Simulation summary

DFT (PBEsol) gives HoOs2Pb2 in I4/mmm (on the lattice of HoOs2Sn2) a magnetic moment of 0.71 μB/atom. vdW-DF-cx gives coccinite (HgI₂) (-1.2% biaxial strain in the (001) plane) (remark: doubtful: it relaxed to a cell whose proportions differ from the given one's by over 8%) an energy relative to the unstrained cell of 0.460 meV/atom and a mean in-plane stress, positive in tension of -0.181 GPa. DFT (PBE) predicts that La2Mn2Ni in Cmce has a magnetic moment of 1.06 μB/atom. LAK predicts that MgGeO₃ in Cm has a computed smallest direct gap of 0.953 eV. When MgGeO3 (Pbca) is measured, the optical gap is 5.68 eV (polycrystal, 295 K, diffuse reflectance).